{"formula": "PtSeS", "sg": "P3m1", "case": "+3% biaxial strain in the (0001) plane", "xc": "rev-vdW-DF2", "average DOS within approximately ±0.2 eV of the Fermi level [states/eV per atom]": 0.251, "E(ε) − E(0) [meV per atom]": 19.61, "average of the two in-plane principal stresses (tension taken as positive) [GPa]": 5.310}
{"formula": "BiNb2Ge2Sb", "sg": "P4mm", "case": "(100) in-plane biaxial strain of +0.8%", "xc": "LDA", "average DOS within approximately ±0.2 eV of the Fermi level [states/eV per atom]": 0.289}
{"formula": "ordered Cd0.5Hg0.5O", "sg": "P4/mmm", "xc": "PBEsol", "average DOS within approximately ±0.2 eV of the Fermi level [states/eV per atom]": 0.169, "mean magnitude of the group velocity on the Fermi surface [10⁵ m/s]": 3.665}
{"formula": "FeNiB", "sg": "Fmmm", "case": "(100) in-plane biaxial strain of -0.5%", "xc": "PBEsol", "average DOS within approximately ±0.2 eV of the Fermi level [states/eV per atom]": 0.801, "spin polarization around the Fermi energy [%]": -12.36, "maximum local spin moment [μB]": 1.653, "E(ε) − E(0) [meV per atom]": 0.740, "average of the two in-plane principal stresses (tension taken as positive) [GPa]": -2.309}
{"formula": "Ru3Ir", "sg": "Imm2", "case": "(100) in-plane biaxial strain of -0.8%", "xc": "LDA", "average DOS within approximately ±0.2 eV of the Fermi level [states/eV per atom]": 0.767, "mean magnitude of the group velocity on the Fermi surface [10⁵ m/s]": 6.215}
{"formula": "Mn2CoNiSb2", "sg": "R3m", "case": "+0.8% biaxial strain in the (11-20) plane", "xc": "PBE", "remark": "doubtful: the average over energy may be far from the value at the Fermi level itself, and can even change the other way", "average DOS within approximately ±0.2 eV of the Fermi level [states/eV per atom]": 0.413, "spin polarization around the Fermi energy [%]": 80.00}
{"formula": "ordered GaAs0.2Sb0.8", "sg": "P4/mmm", "xc": "PW91", "average DOS within approximately ±0.2 eV of the Fermi level [states/eV per atom]": 0.488}
{"formula": "YIrC2", "sg": "Amm2", "xc": "PBE", "average DOS within approximately ±0.2 eV of the Fermi level [states/eV per atom]": 0.241, "mean magnitude of the group velocity on the Fermi surface [10⁵ m/s]": 4.037}
{"formula": "ZrW2MoN4", "sg": "P3m1", "case": "uniaxial strain ∥ [11-20]: +1%", "xc": "PBEsol", "average DOS within approximately ±0.2 eV of the Fermi level [states/eV per atom]": 0.365, "E(ε) − E(0) [meV per atom]": 1.509, "σ_uniaxial (tensile > 0) [GPa]": 4.642}
{"formula": "TaW6", "sg": "Fmmm", "case": "(010) in-plane biaxial strain of +2%", "xc": "PBEsol", "average DOS within approximately ±0.2 eV of the Fermi level [states/eV per atom]": 0.398}
{"formula": "AuCuSn2", "sg": "P-3m1", "case": "uniaxial strain ∥ [1-100]: -3%", "xc": "PBE", "average DOS within approximately ±0.2 eV of the Fermi level [states/eV per atom]": 0.347, "mean magnitude of the group velocity on the Fermi surface [10⁵ m/s]": 10.98, "σ_uniaxial (tensile > 0) [GPa]": -1.517}
{"formula": "BaCuSnS4", "sg": "I4mm", "xc": "revPBE", "average DOS within approximately ±0.2 eV of the Fermi level [states/eV per atom]": 0.771}
{"formula": "anti-CdI2-type Ti2O", "case": "(0001) in-plane biaxial strain of -3%", "xc": "GFN1-xTB (tight binding)", "average DOS within approximately ±0.2 eV of the Fermi level [states/eV per atom]": 2.035, "mean magnitude of the group velocity on the Fermi surface [10⁵ m/s]": 0.772, "E(ε) − E(0) [meV per atom]": 21.04, "average of the two in-plane principal stresses (tension taken as positive) [GPa]": -9.255}
{"formula": "FeAs", "sg": "F-43m", "xc": "AM05", "average DOS within approximately ±0.2 eV of the Fermi level [states/eV per atom]": 0.898, "mean magnitude of the group velocity on the Fermi surface [10⁵ m/s]": 3.246}
{"formula": "body-centered cubic Mo", "xc": "MS2", "average DOS within approximately ±0.2 eV of the Fermi level [states/eV per atom]": 0.589, "mean magnitude of the group velocity on the Fermi surface [10⁵ m/s]": 7.987}
{"formula": "Hf3Zr2N5", "sg": "R-3m", "case": "on the lattice of Hf3Ti2N5", "xc": "PBEsol", "average DOS within approximately ±0.2 eV of the Fermi level [states/eV per atom]": 0.292}
{"formula": "NiFePBr", "case": "sheet", "xc": "LDA", "average DOS within approximately ±0.2 eV of the Fermi level [states/eV per atom]": 0.612}
{"formula": "Cd2Bi2Te5", "sg": "P-3m1", "xc": "MS2", "remark": "doubtful", "average DOS within approximately ±0.2 eV of the Fermi level [states/eV per atom]": 0.087}
{"formula": "Ti2CuAl", "sg": "P4/mmm", "xc": "PBEsol", "average DOS within approximately ±0.2 eV of the Fermi level [states/eV per atom]": 1.143, "mean magnitude of the group velocity on the Fermi surface [10⁵ m/s]": 3.036}
{"formula": "FeNiB2", "sg": "Amm2", "case": "under +0.75% shear between [001] and [010]", "xc": "PBEsol", "average DOS within approximately ±0.2 eV of the Fermi level [states/eV per atom]": 0.456, "mean magnitude of the group velocity on the Fermi surface [10⁵ m/s]": 3.008, "spin polarization around the Fermi energy [%]": 5.86, "maximum local spin moment [μB]": 0.945, "E(ε) − E(0) [meV per atom]": 0.227, "shearing stress (τ) [GPa]": 1.243}
{"formula": "RuPdGeSi", "sg": "P21", "xc": "PBEsol", "average DOS within approximately ±0.2 eV of the Fermi level [states/eV per atom]": 0.153}
{"formula": "Pt2Mo-type VNi2", "case": "(100) in-plane biaxial strain of -1.5%", "xc": "PBEsol", "remark": "doubtful: the average over energy may be far from the value at the Fermi level itself, and can even change the other way", "average DOS within approximately ±0.2 eV of the Fermi level [states/eV per atom]": 0.874}
{"formula": "LiRuGa2", "sg": "Fm-3m", "xc": "PBEsol+SOC", "average DOS within approximately ±0.2 eV of the Fermi level [states/eV per atom]": 0.409, "mean magnitude of the group velocity on the Fermi surface [10⁵ m/s]": 7.063}
{"formula": "Pd", "sg": "I4/mmm", "xc": "vdW-DF2", "average DOS within approximately ±0.2 eV of the Fermi level [states/eV per atom]": 1.684, "mean magnitude of the group velocity on the Fermi surface [10⁵ m/s]": 3.599}
{"formula": "fcc Cu", "xc": "r2SCAN+rVV10", "average DOS within approximately ±0.2 eV of the Fermi level [states/eV per atom]": 0.283, "mean magnitude of the group velocity on the Fermi surface [10⁵ m/s]": 11.51}
{"formula": "TaNbCN", "sg": "Pm", "case": "(001) in-plane biaxial strain of +1%", "xc": "PBEsol", "average DOS within approximately ±0.2 eV of the Fermi level [states/eV per atom]": 0.543, "E(ε) − E(0) [meV per atom]": 4.857, "average of the two in-plane principal stresses (tension taken as positive) [GPa]": 7.150}
{"formula": "CaAg", "sg": "Cmcm", "case": "(001) in-plane biaxial strain of +0.5%", "xc": "PBE+D3", "average DOS within approximately ±0.2 eV of the Fermi level [states/eV per atom]": 0.587, "mean magnitude of the group velocity on the Fermi surface [10⁵ m/s]": 5.559}
{"formula": "TiSnS4", "sg": "P2/m", "case": "at 4 GPa", "xc": "r2SCAN+rVV10", "average DOS within approximately ±0.2 eV of the Fermi level [states/eV per atom]": 0.116}
{"formula": "CdPbSe2", "sg": "P4mm", "xc": "r2SCAN", "average DOS within approximately ±0.2 eV of the Fermi level [states/eV per atom]": 0.115}
{"formula": "TaMo", "sg": "Cmmm", "case": "+2.4% shear strain between [100] and [010]", "xc": "LAK", "average DOS within approximately ±0.2 eV of the Fermi level [states/eV per atom]": 0.749, "mean magnitude of the group velocity on the Fermi surface [10⁵ m/s]": 6.215, "E(ε) − E(0) [meV per atom]": 0.876, "shearing stress (τ) [GPa]": 0.743}
{"formula": "Ni", "sg": "Fm-3m", "experiment": "ordered moment 0.6 μB (for Ni, reduced to saturation at 0 K)", "xc": "SCAN", "average DOS within approximately ±0.2 eV of the Fermi level [states/eV per atom]": 1.180, "mean magnitude of the group velocity on the Fermi surface [10⁵ m/s]": 3.642, "spin polarization around the Fermi energy [%]": -76.24, "maximum local spin moment [μB]": 0.764}
{"formula": "HfWCSi", "sg": "R3m", "xc": "WC", "average DOS within approximately ±0.2 eV of the Fermi level [states/eV per atom]": 0.399, "mean magnitude of the group velocity on the Fermi surface [10⁵ m/s]": 3.891}